Simulation summary

When Fe2SiO4 in Pnma is calculated with AM05, the spin moment of Fe is 3.34 μB. Measurements on Fe2SiO4 (Pnma) find an ordered moment of 3.83 μB (fayalite, for Fe, 35 K, M2 site, neutron diffraction). We ran optB86b-vdW on FeBr2 in P-3m1 and found that its spin moment of Fe is 3.45 μB. Experimentally, it has an ordered moment of 4.4 μB (CdI2-type, for Fe). We ran MS2 on L12 FePd3 and found that its spin moment of Fe is 3.46 μB and its spin moment of Pd is 0.38 μB. In experiments on it, the ordered moment is 2.73 μB (ordered AuCu3 type, for Fe) and the ordered moment is 0.51 μB (powder, for Pd, 300 K, neutron diffraction with magnetization). When awaruite (FeNi3) is calculated with revPBE+D3, the spin moment of Fe is 2.88 μB and the spin moment of Ni is 0.69 μB. When it is measured, the ordered moment is 2.75 μB (for Fe, neutron diffraction) and the ordered moment is 0.62 μB (Cu3Au type, for Ni, ordered, neutron diffraction). When filled skutterudite LaFe4Sb12 is calculated with HSE06+D3, the spin moment of Fe is 1.72 μB. When 3R-copper(I) ferrite is calculated with r2SCAN+rVV10, the spin moment of Fe is 3.85 μB. In experiments on it, the ordered moment is 4.4 μB (for Fe, by neutron diffraction). When TbFeO3 (terbium orthoferrite) in Pnma is calculated with B3LYP (remark: 4f moments left out), the spin moment of Fe is 3.92 μB. Experimentally, it has an ordered moment of 4.8 μB (for Fe, 97 K). We ran HSE06+D3 on Fe7C3 in Pnma and found that its spin moment of Fe is 3.12 μB. We ran LAK on orthorhombic LaFeO3 in Pnma and found that its spin moment of Fe is 3.90 μB. When it is measured, the ordered moment is 4.6 μB (orthorhombic perovskite, for Fe). When wolframite-type ferrous tungstate is calculated with r2SCAN meta-GGA, the spin moment of Fe is 3.38 μB. Experimentally, it has an ordered moment of 4.75 μB (for Fe, at 30 K, by neutron diffraction, on a powder). We ran rev-vdW-DF2 on filled skutterudite PrFe4P12 (remark: 4f moments left out) and found that its spin moment of Fe is 0.00 μB. We ran MS2 on Pb4FeSb6S14 in P21/c and found that its spin moment of Fe is 0.00 μB. When CaFeSi2O6 in C2/c is calculated with revPBE, the spin moment of Fe is 3.42 μB. When Fe3Si in Fm-3m is calculated with HSE06 hybrid DFT, the spin moment of Fe is 3.00 μB. In the lab, it shows an ordered moment of 2.3 μB (DO3, for Fe, B site, neutron diffraction). We ran r2SCAN+D4 on ilmenite iron titanium trioxide and found that its spin moment of Fe is 3.50 μB. Experimentally, it has an ordered moment of 4 μB (ilmenite, for Fe). We ran AM05 on FeAl2O4 (ferrous aluminate) in Fd-3m and found that its spin moment of Fe is 3.12 μB.